DFT results

Crystal	Symmetry	Case	Functional	Remark	Average volume per atom [Å³ per atom]	lab value
monoclinic Si7C3	Cm, monoclinic	-	PET-OMAD-S (machine-learned potential)	-	13.7	-
C10H8As3O6Nb	C2	-	r2SCAN+D3(BJ)-ATM	-	13.7	-
tetragonal InAg4Sc5	P4/mmm, tetragonal	-	vdW-DF3-opt1	-	19.8	-
monoclinic NbMnSe3	P21/m, monoclinic	-	r2SCAN+rVV10	doubtful: this method may have relaxed the cell to another structure than the given one	20.7	-
rock-salt YN	Fm-3m	-0.75% uniaxial strain along [001]	r2SCAN meta-GGA	-	14.6	unstrained YN (Fm-3m): volume = 14.65 Å³/atom (diffraction)
cubic AgCo7	Fm-3m, cubic	-	DFT (PBEsol)	-	11.2	-
rhombohedral Ga2Zn2Ca2Ba	R-3m, rhombohedral	-	DFT (PBEsol)	-	26.0	-
monoclinic PuRb2O2Cl4	C2/m, monoclinic	under biaxial strain of +1.6% in the (001) plane	CHGNet 0.3.0 (machine-learned potential)	-	29.8	unstrained PuRb2O2Cl4 (C2/m): volume = 26.12 Å³/atom (100 K, diffraction)
tetragonal InOsHf2	P4/mmm, tetragonal	-	DFT (PBEsol)	-	19.2	-
rhombohedral Mo3Ti4	R-3m, rhombohedral	-	SCAN+rVV10	-	15.9	-
monoclinic ruthenium tetraoxide	C2/c, monoclinic	under biaxial strain of -1% in the (001) plane	rev-vdW-DF2	-	15.1	-
triclinic GaBiAg2Se4	P-1, triclinic	C2/m configuration	r2SCAN meta-GGA	-	22.5	-
cubic indium monoarsenide	Pa-3, cubic	-	r2SCAN meta-GGA	-	26.1	InAs (F-43m): volume = 27.79 Å³/atom (diffraction)
KAlO2	Pbca	+0.8% biaxial strain in the (001) plane	DFT-LDA	-	13.7	unstrained KAlO2 (Pbca): volume = 14.35 Å³/atom (300 K, diffraction)
tetragonal AlRu2Lu3	P4/mmm, tetragonal	under biaxial strain of -2.4% in the (001) plane	PET-OMAD-S (machine-learned potential)	-	18.6	-
tetragonal VTi8	I4/mmm, tetragonal	-	PET-OMat-S (machine-learned potential)	-	16.9	-